GGA-PBE run on hexagonal close-packed osmium (remark: doubtful) finished: density of states within about 0.2 eV of the Fermi level = 0.589 states/eV per atom
r2SCAN+rVV10 run on ZrAl2Sn [#25] finished: density of states within about 0.2 eV of the Fermi level = 0.381 states/eV per atom
LDA run on PbFe2ZrO6 [#146] finished: largest spin moment on one atom = 3.632 μB
GGA-PBEsol run on Fe3Ni2 [Fmmm], +0.5% biaxial strain in the (001) plane finished: lattice constant a = 3.059 Å, lattice constant b = 3.776 Å, lattice constant c = 18.82 Å, density = 8.704 g/cm³, mean distance to the nearest neighbour = 2.401 Å, shortest distance from Fe to its first shell of neighbours = 2.397 Å
optB88-vdW run on WMo2ReS8 [#8] finished: density of states within about 0.4 eV of the Fermi level = 0.243 states/eV per atom
LDA run on Cd2SSe [P3m1], on the lattice of Hg2SSe finished: shear modulus (Hill average) = 17.34 GPa, Young's modulus (Hill average) = 47.05 GPa, elastic constant C11 = 80.25 GPa, elastic constant C33 = 86.24 GPa, elastic constant C44 = 14.91 GPa
GGA-PBE run on CaB2SnO6 [R-3], at 4 GPa (remark: doubtful) finished: hole mass (harmonic mean over directions) = 2.547 m_e
GGA-PBE run on ordered Cd0.25Zn0.75Se [#6] finished: calculated smallest direct gap = 1.075 eV; vs experimental value: Cd0.25Zn0.75Se (alloy, F-43m): band gap 2.46 eV (film, 15 K, photoluminescence)
GGA-PBE run on ordered PdNiSi0.5Ge1.5 [#6], +2% biaxial strain in the (001) plane, other dimensions held finished: density of states within about 0.2 eV of the Fermi level = 0.301 states/eV per atom
GGA-PBE run on LaPd2Si3 [P6/mmm] finished: volume = 17.6 Å³/atom
GGA-PBE run on ordered RbSnCl1.5I1.5 [#47] finished: lattice constant a = 5.523 Å, lattice constant b = 6.041 Å, lattice constant c = 12.66 Å, density = 3.521 g/cm³, mean distance to the nearest neighbour = 3.125 Å
MACE-MPA-0 (machine-learned potential) run on Hf2VN3 [#139] (remark: without LO-TO splitting) finished: top optical phonon = 596 cm-1
HSE06@PBE run on K2TaSbO6 [#123], +3% uniaxial strain along [110], other dimensions held finished: calculated smallest direct gap = 2.648 eV
GGA-PBEsol run on Ba2TiSnO6 [#123], +2.4% biaxial strain in the (001) plane, other dimensions held finished: energy relative to the unstrained cell = 16.68 meV/atom, mean in-plane stress, positive in tension = 8.168 GPa
GGA-PBEsol run on ordered GaP0.25As0.5Sb0.25 [#8] (remark: doubtful) finished: elastic Debye temperature = 321.6 K
PBE+D3(BJ) run on rock-salt bismuth monoselenide finished: energy of formation = -0.19 eV/atom; vs experimental value: BiSe (P-3m1): formation enthalpy -44 kJ/mol (298.15 K, solution calorimetry)
PET-OMAD-S (machine-learned potential) run on CuAuBrI [#25], at 1.5 GPa finished: volume = 26.4 Å³/atom
r2SCAN+rVV10 run on Li2Pd3SO8 [#166] finished: volume = 10.8 Å³/atom
GGA-PBEsol run on rock-salt LiCl [Fm-3m], +0.8% biaxial strain in the (110) plane finished: energy relative to the unstrained cell = 0.358 meV/atom, mean in-plane stress, positive in tension = 0.594 GPa
PET-OMAD-S (machine-learned potential) run on otavite (cadmium(II) carbonate) [#167], -1.5% biaxial strain in the (10-10) plane finished: volume = 11.3 Å³/atom; vs experimental value: unstrained CdCO3 (R-3c): volume 11.39 Å³/atom (diffraction)
HSE run on InS (indium(II) sulfide), 2D form, on the lattice of InSe finished: calculated band gap = 2.65 eV
GGA-PBEsol run on GeS (germanium(II) sulfide), 2D form, +1.6% uniaxial strain in its plane, at right angles to a shortest lattice vector, other dimensions held finished: hole mass (harmonic mean over directions) = 0.214 m_e, energy relative to the unstrained cell = 0.528 meV/atom, uniaxial stress, positive in tension = 0.404 N/m
PBE0 run on zinc-blende BP [F-43m], -4.5% biaxial strain in the (111) plane finished: calculated smallest direct gap = 4.133 eV; vs experimental value: BP (F-43m): smallest direct gap 4.25 eV (film, photo- and electroreflectance)
SevenNet-l3i5 (machine-learned potential) run on Sc2BiAlO6 [#146] finished: shear modulus (Hill average) = 68.98 GPa, Young's modulus (Hill average) = 178.2 GPa, elastic constant C11 = 267.4 GPa, elastic constant C12 = 127.4 GPa, elastic constant C13 = 81.00 GPa, elastic constant C33 = 197.1 GPa
r²SCAN run on NbTeF2 [#123], +2.4% biaxial strain in the (001) plane finished: calculated band gap = 0.00 eV
HSE06@PBE run on ordered AlAs0.5P0.5 [#156], +3% biaxial strain in the (10-10) plane, other dimensions held finished: calculated band gap = 2.16 eV
Tersoff (force field) run on Ge7Si [Pmm2], -1.5% biaxial strain in the (100) plane finished: lowest optical phonon at the zone centre (negative if imaginary) = 109.1 cm⁻¹
r²SCAN run on fluorite-type lanthanum dihydride [#225] finished: volume = 15.1 Å³/atom; vs experimental value: volume 15.09 Å³/atom (diffraction)
GGA-PBEsol run on ordered PtGe0.5Si0.5 [#31], +3.6% shear strain between [001] and [100] finished: mean distance to the nearest neighbour = 2.461 Å, shortest distance from Pt to its first shell of neighbours = 2.424 Å, longest distance from Pt to its first shell of neighbours = 3.054 Å
SevenNet-l3i5 (machine-learned potential) run on Ba2ZrTiO6 [P4/mmm] finished: volume = 14.3 Å³/atom
rigid-ion Morse (force field) run on Li4ZrTiSi2O10 [P4mm], +2.4% biaxial strain in the (001) plane finished: volume = 10.7 Å³/atom
optB86b-vdW run on BaAl2HfO6 [#155] (remark: doubtful: it includes the strain energy of another functional's geometry) finished: energy of formation = -3.13 eV/atom